Formula	Space group	Case	Functional	Remark	Result	experiment
GaYO3	C2/m, #12	-	SevenNet-l3i5 (machine-learned potential)	-	formation energy from the elements -2.70 eV atom⁻¹	-
SnTaSe4	P-3m1, #164	+1.5% biaxial strain in the (0001) plane	optB88-vdW	-	near-Fermi-level density of states (DOS, window half-width ≈ 0.2 eV) 0.428 states/eV per atom; elastic strain energy 4.920 meV per atom; ⟨σ∥⟩ (tension positive) 1.899 GPa	-
carobbiite (KF)	-	-	PBEsol	-	bulk modulus B0 34 GPa	bulk modulus = 30.28 GPa (rock salt, 295 K, isothermal, from single-crystal constants, ultrasonic pulse)
2H-MnBaO3	P63/mmc, #194	-	PBEsol	not the ground state	formation energy from the elements -2.35 eV atom⁻¹	-
InTe	-	two-dimensional structure, on the lattice of InSe	SCAN	-	computed band gap 1.37 eV	-
Fe3Co2Cu7	P-4m2	at 4 GPa	RPBE	-	total magnetic moment per atom 0.94 μ_B/atom	-
Al13Os4	C2/m	-0.75% uniaxial strain along [100]	PBE	-	maximum distance from Al to its first-shell neighbors 3.338 Å; average lateral strain 0.181 %	-
AlN	-	on the lattice of GaN	r²SCAN+D4	without LO-TO splitting	highest phonon wavenumber at q = 0 (without LO–TO splitting) 679 1/cm	AlN (F-43m): highest zone-centre phonon = 646 cm⁻¹ (film, infrared spectroscopic ellipsometry)
SiO2	P3121, #152	-	GW (G₀W₀@PBE)	-	computed minimum direct energy gap 9.346 eV	SiO2 (P42/mnm): optical gap = 8.75 eV (single crystal, 290 K, optical absorption threshold)
TaInSn2O6	P4/mmm, #123	-	PBE	-	volume 14.1 Å³/atom	-
NiPtSi	F-43m, #216	at 5 GPa	LDA	-	volume 13.6 Å³/atom	-
CoPd3	P63/mmc	at 4 GPa	PBEsol	-	calculated density 11.64 g/cc; average nearest-neighbor distance 2.634 Å; minimum distance from Pd to any other atom 2.628 Å	-
MoB	I41/amd, #141	+3% uniaxial strain along [100], other dimensions held	PET-MAD-S 1.6 (machine-learned potential)	-	elastic strain energy 12.52 meV per atom; uniaxial stress (+ tensile, − compressive) 12.68 GPa	-
1T-HfS2	P-3m1	-	PBE+D3(BJ)	-	volume 21.5 Å³/atom	-
ordered MnS0.5Se0.5	R-3m, #166	+3% biaxial strain in the (0001) plane	PBEsol	-	volume 17.6 Å³/atom	-
ordered Sc0.5Ga0.5N	P4/mmm, #123	+1.5% biaxial strain in the (001) plane	LDA	-	computed band gap 0.00 eV	-
MgSiN2	P3m1, #156	on the lattice of MgGeN2	mBJ	-	computed minimum direct energy gap 1.889 eV	MgSiN2 (Pna21): smallest direct gap = 6.35 eV (film, optical transmittance)
RuLaSr2O6	R-3, #148	-	AM05	-	maximum local spin moment 1.878 μB	-
ZnCd2S2Se	I-4m2, #119	-	LDA	-	computed minimum direct energy gap 0.803 eV	-
Zn2Si2Se3Te3	Cm	-	r²SCAN+D3(BJ)	doubtful: it includes the strain energy of another functional's geometry	formation energy from the elements -0.18 eV atom⁻¹	-
ordered FeSn0.5Si0.5	P-6m2, #187	at 6 GPa	PBE	-	total magnetic moment per atom 0.56 μ_B/atom	-
BiAsS3	-	two-dimensional structure, on the lattice of BiSbS3	HSE06@PBE	-	ionization potential 6.39 eV	-
CuPO2H2	C2/m, #12	-	PBE+D3(BJ)	-	average of the 4 shortest interatomic distances from the Cu site 2.111 Å	-
Al2B3N4P	Imm2, #44	-	r2SCAN	doubtful	electron effective mass 0.51 mₑ	-
W2Mo2STe7	Pm	-	LDA	doubtful	electron effective mass 0.58 mₑ	-
Ag2Zr	I4/mmm, #139	-	PET-OMAD-S (machine-learned potential)	-	lowest zone-center optical phonon frequency (negative if imaginary) 141.8 1/cm	-
NiCo2FeB4	Pm, #6	-1% uniaxial strain along [010]	PBEsol	-	unit-cell edge length a 3.909 Å; cell length b 3.017 Å; c-axis lattice parameter 5.131 Å; calculated density 7.564 g/cc; average nearest-neighbor distance 1.944 Å; minimum first-shell coordination distance d_min of Co 2.042 Å	-
ordered W0.25Mo0.75S2	Pmm2, #25	-	PET-OMAD-S+D3(BJ) (machine-learned potential)	without LO-TO splitting	highest phonon wavenumber at q = 0 (without LO–TO splitting) 469 1/cm	-
8H-SiC	-	+1% biaxial strain in the (0001) plane	Tersoff (force field)	-	elastic strain energy 3.750 meV per atom; ⟨σ∥⟩ (tension positive) 5.700 GPa	-
As3AlB2N6	Amm2	-	rev-vdW-DF2	-	volume 13.6 Å³/atom	-
VNbTi2O8	Cm, #8	+1% biaxial strain in the (001) plane	PBEsol	-	maximum local spin moment 1.354 μB; elastic strain energy 2.237 meV per atom; ⟨σ∥⟩ (tension positive) 3.256 GPa	-
Cs2Sn2Cl3Br3	Pmm2	+1.2% biaxial strain in the (001) plane	MS2	-	computed minimum direct energy gap 1.059 eV	unstrained CsSnCl1.5Br1.5 (alloy, Pm-3m): band gap = 2.26 eV (diffuse reflectance)